Computed values

AgPt₂Zn (space group I-4m2, #119) by MS2 => average volume per atom 15.0 Å³ per atom
Li₃AgBr₃I (space group Cm, #8) by DFT (r2SCAN) => average volume per atom 27.9 Å³ per atom
VN2F4 (space group P-1) by DFT (LDA) => average volume per atom 12.6 Å³ per atom
LaSc₂Ga₃ (space group P4/mmm, #123) by rev-vdW-DF2 => average volume per atom 20.9 Å³ per atom
K2NiF4-type Ba₂ZrO₄, -1% strain applied along the [100] axis by DFT (r2SCAN) => average volume per atom 16.9 Å³ per atom [experiment: unstrained Ba2ZrO4 (I4/mmm): volume = 17.16 Å³/atom (diffraction)]
Sr₄NiPtCu₂P₄ (space group Imm2, #44) by hybrid DFT (HSE06) => average volume per atom 20.8 Å³ per atom
cubic SrCl₂ by DFT (LDA) => average volume per atom 26.4 Å³ per atom [experiment: volume = 28.23 Å³/atom (diffraction)]
MnCo3Ga4 (space group P4/mmm), +1% uniaxial strain along [001] by DFT-PBEsol => average volume per atom 11.8 Å³ per atom
Ga₄Pb (space group I4/m, #87) by DFT-PBEsol => average volume per atom 20.4 Å³ per atom
LaZrC (space group Pmmn, #59) by DFT (r2SCAN) => average volume per atom 22.6 Å³ per atom
TiMnCoGe (space group F-43m) by B3PW91 => average volume per atom 12.0 Å³ per atom
C40 WSi₂, under biaxial strain of +2% in the (10-10) plane by r2SCAN+D3(BJ) => average volume per atom 13.6 Å³ per atom [experiment: unstrained WSi2 (I4/mmm): volume = 13.48 Å³/atom (diffraction)]
Zr₂NbN₃ (space group Immm, #71) by vdW-DF-C09 => average volume per atom 11.5 Å³ per atom
Ba4Tl3InBi4 (space group Cm) by DFT (r2SCAN) => average volume per atom 40.5 Å³ per atom
Cu2CdSnS2Se2 (space group Fmm2) by DFT-PBEsol => average volume per atom 22.3 Å³ per atom
ZnCN₂ (space group R-3m, #166), under biaxial strain of -2.4% in the (11-20) plane by vdW-DF-cx => average volume per atom 10.4 Å³ per atom [experiment: unstrained ZnCN2 (I-42d): volume = 13.16 Å³/atom (293 K, diffraction)]
PbSn5Te6 (space group C2/m) by DFT-PBEsol => average volume per atom 31.4 Å³ per atom
MgTi₂Ta (space group Cmmm, #65) by BEEF-vdW => average volume per atom 18.7 Å³ per atom
La4AsTe3 (space group Cmmm) by BEEF-vdW => average volume per atom 33.6 Å³ per atom
chalcopyrite ZnSnN₂ by ωB97X => average volume per atom 13.6 Å³ per atom
Ta3W5 (space group Im-3m) by rMS-RPBEl => average volume per atom 16.4 Å³ per atom
Pd₄ZnCuAl₂ (space group Cmmm, #65) by hybrid DFT (HSE06) => average volume per atom 13.9 Å³ per atom
ordered Ga₀.₅Al₀.₅Sb (space group R3m, #160) by optB88-vdW => average volume per atom 30.0 Å³ per atom
PdNb₂S₄Te₂ (space group C2/m, #12) by rVV10 => average volume per atom 22.5 Å³ per atom